crystal, symmetry, system, theory, remark, highest Γ-point phonon frequency [1/cm], experiment
RbNaMgO2, C2/c, at 10 GPa, r2SCAN meta-GGA, without LO-TO splitting, 679, -
ordered In₀.₄Al₀.₆P, I4̄m2, at 2 GPa, GFN1-xTB (tight binding), without LO-TO splitting, 401, -
layered LiMoO₂, R3̄m, at 4 GPa, DFT (PBEsol), without LO-TO splitting, 666, -
MnNi7, Fm-3m, -1.5% biaxial strain in the (001) plane, MEAM (force field), without LO-TO splitting, 339, -
L12 TaCo₃, Pm3̄m, +1.6% biaxial strain in the (111) plane, EAM (force field), without LO-TO splitting, 278, -
lead antimonate (Pb₂Sb₂O₇), C2/m, -, HSE06 hybrid DFT, without LO-TO splitting, 817, -
GaAl₃P₂Bi₂, R3m, -1.5% biaxial strain in the (0001) plane, DFT (PBEsol), without LO-TO splitting, 416, -
Cu₂Co₂PtNi, P4/mmm, -1% biaxial strain in the (001) plane, EAM (force field), without LO-TO splitting, 289, -
W₂RuNi, Pmm2, "+2% uniaxial strain along [001], other dimensions held", HSE06 hybrid DFT, without LO-TO splitting, 228, -
LaY₂In₃, P4/mmm, -, DFT (PBEsol), without LO-TO splitting, 149, -
NiPtBi2, P-3m1, -, HSEsol, without LO-TO splitting, 217, -
In₂Te, Cmcm, -2% biaxial strain in the (100) plane, r2SCAN meta-GGA, without LO-TO splitting, 114, -
cadmium hafnate (CdHfO₃), R3̄, on the lattice of CaHfO3, DFT (PBEsol), without LO-TO splitting, 626, -
Hf₂Mn, I4/mmm, on the lattice of Ta2Mn, r2SCAN meta-GGA, without LO-TO splitting, 243, -
MoGeO2, R-3m, "-3% uniaxial strain along [11-20], other dimensions held", HSE06 hybrid DFT, without LO-TO splitting, 604, -
ZnBiO₂I, I4mm, -, AM05, without LO-TO splitting, 498, -
HfSn₂O₆, Cm, -, DFT (PBEsol), without LO-TO splitting, 739, -
copper aluminum ditelluride (CuAlTe₂), Pm, at 0.5 GPa, r2SCAN+D3(BJ), without LO-TO splitting, 354, -
YSbO₄, Cmmm, -, r2SCAN meta-GGA, without LO-TO splitting, 765, -
Sn₃Se₄Te₂, P3m1, -, r2SCAN+D3(BJ), without LO-TO splitting, 243, -
NaInZrSe₃, P2₁/m, on the lattice of AgInZrSe3, PET-OMat-S (machine-learned potential), without LO-TO splitting, 297, -
LaScNi₂Sn₂, P3̄m1, -, HISS, without LO-TO splitting, 242, -
zinc blende cadmium sulfide, F4̄3m, +2.25% shear strain between [001] and [110], DFT (PBEsol), without LO-TO splitting, 233, "CdS (F-43m): highest zone-centre phonon = 246 cm⁻¹ (film, 4.1 nm, 100 K, in situ resonant Raman)"
aluminum vanadate (AlVO₄), Cmcm, -, r2SCAN meta-GGA, without LO-TO splitting, 990, -
fergusonite lanthanum niobate, -, "+1.6% uniaxial strain along [001], other dimensions held", r2SCAN meta-GGA, without LO-TO splitting, 800, "LaNbO4 (C2/c): highest zone-centre phonon = 803 cm⁻¹ (at room temperature, by Raman spectroscopy, on a polycrystal)"
Ca₂SiTe₄, I4̄2m, -, DFT (PBEsol), without LO-TO splitting, 363, -
4H-germanium, -, "-2.4% uniaxial strain along [11-20], other dimensions held", DFT (PBEsol), without LO-TO splitting, 296, "unstrained Ge (diamond, Fd-3m): highest zone-centre phonon = 300.7 cm⁻¹ (single crystal, 298 K, Raman scattering)"
Mg₃Cd₂ZnTe₆, P3m1, -, r2SCAN meta-GGA, without LO-TO splitting, 279, -
Au2Ag8InSb, C2/m, at 2.5 GPa, PET-MAD-S 1.6 (machine-learned potential), without LO-TO splitting, 160, -
Na₂V₂Br₅Cl, Amm2, -, r2SCAN meta-GGA, not the ground state; without LO-TO splitting, 295, -
Ca4P2IBr, P2/m, -, PBEsol+SOC, without LO-TO splitting, 290, -
ordered Hg₀.₂Zn₀.₈S, I4̄m2, -, HSE06 hybrid DFT, without LO-TO splitting, 330, -